Computed values

TASK gives monoclinic Cd4ZnSTeSe3 in C2, monoclinic (+2.4% uniaxial strain along [010]) a theoretical bandgap energy of 1.86 eV.

LDA predicts that Ba2PbScTi2O9 in P-3m1 has a theoretical bandgap energy of 0.00 eV.

r2SCAN predicts that tetragonal Rb4HfSe4 in I-42m, tetragonal has a theoretical bandgap energy of 2.57 eV.

In experiments on AgInSe2 (chalcopyrite, I-42d), the band gap is 1.2 eV (298 K). HSE06 predicts that AgInSe2 in Pm (Pm order with 67% unlike pairs) has a theoretical bandgap energy of 0.73 eV.

LDA (VWN) gives tetragonal CoRhAu in P4/nmm, tetragonal a theoretical bandgap energy of 0.00 eV.

HSE06 predicts that tetragonal Cs2CrOBr5 in I4mm, tetragonal has a theoretical bandgap energy of 1.50 eV.

HSE06 predicts that orthorhombic CoPtGeSi in Pmc2_1, orthorhombic (+3.6% shear strain between [001] and [100]) has a theoretical bandgap energy of 0.00 eV.

r2SCAN predicts that trigonal NaTi2Cl6 in P-31m, trigonal has a theoretical bandgap energy of 0.00 eV.

HSEsol predicts that trigonal PdPtZnTe6 in P312, trigonal has a theoretical bandgap energy of 0.00 eV.

r2SCAN gives rhombohedral RuCuO3 in R-3, rhombohedral (on the lattice of FeCuO3) (remark: doubtful: a missing or small moment may come from starting with too little spin, or none) a theoretical bandgap energy of 0.00 eV.

LAK predicts that cubic Sc2RuPt in Fm-3m, cubic has a theoretical bandgap energy of 0.00 eV.

r2SCAN+D3(BJ) gives LuSbO4 in P21/c a theoretical bandgap energy of 3.17 eV.

r2SCAN gives tetragonal MoRu8 in I4/mmm, tetragonal (on the lattice of MoNi8) a theoretical bandgap energy of 0.00 eV.

r2SCAN gives rhombohedral Sc2SbAs in R-3m, rhombohedral a theoretical bandgap energy of 0.00 eV.

HSE06 predicts that rhombohedral Hg3SnSeTe3 in R3m, rhombohedral has a theoretical bandgap energy of 0.00 eV.

LAK gives tetragonal Fe2WCSn in P4/mmm, tetragonal a theoretical bandgap energy of 0.00 eV.

WC gives cubic CsGaCl3 in Fm-3m, cubic a theoretical bandgap energy of 1.63 eV.

Measurements on GaAs0.4P0.6 (alloy, F-43m) find a band gap of 2.1 eV (300 K). M05-2X predicts that monoclinic Ga5P3As2 in C2, monoclinic has a theoretical bandgap energy of 3.98 eV.

r2SCAN+rVV10 predicts that MnAlSi in Pnma has a theoretical bandgap energy of 0.82 eV.

HSE06 gives orthorhombic Mg2PbSe2Te in Cmc2_1, orthorhombic (on the lattice of Mg2CdSe2Te) a theoretical bandgap energy of 2.21 eV.

Measurements on LuAgMo2O8 (scheelite-type, I41/a) find a band gap of 3.08 eV. N12-SX predicts that trigonal LuAgMo2O8 in P-3m1, trigonal has a theoretical bandgap energy of 4.83 eV.

r2SCAN gives orthorhombic Mg3Au2Zn in Cmmm, orthorhombic a theoretical bandgap energy of 0.00 eV.

PBEsol predicts that rhombohedral Mg3Pb4S7 in R-3m, rhombohedral (+1.5% shear strain between [1-100] and [0001]) has a theoretical bandgap energy of 0.00 eV.

HSE06 predicts that tetragonal Ba2TiSnO6 in P4/mmm, tetragonal has a theoretical bandgap energy of 3.30 eV.

HSE06 predicts that tetragonal NiSnN2 in I-42d, tetragonal has a theoretical bandgap energy of 0.00 eV.

PBE0 predicts that WMo2S2Se2Te2 in P3m1 (-1% biaxial strain in the (0001) plane) has a theoretical bandgap energy of 0.66 eV.

HSE06 gives CaMn2O5 in Pmmn (+2% uniaxial strain along [001]) a theoretical bandgap energy of 1.86 eV.

HSE06 gives trigonal BiGaSeO6 in P312, trigonal (on the lattice of BiGaTeO6) (remark: doubtful: two programs disagree under PBEsol) a theoretical bandgap energy of 2.99 eV.

PBEsol gives trigonal Pb3Au2Hg2Sb4 in P-3m1, trigonal (on the lattice of Ca3Au2Hg2Sb4) a theoretical bandgap energy of 0.00 eV.

optB88-vdW predicts that tetragonal In3BiTe2 in I4/mmm, tetragonal has a theoretical bandgap energy of 0.00 eV.

HSE06 gives GdO2 in C2/m a theoretical bandgap energy of 5.24 eV.

In the lab, Fe2O3 (Ia-3) shows a band gap of 1.9 eV (β). HSE06 predicts that beta-Fe2O3 has a theoretical bandgap energy of 2.26 eV.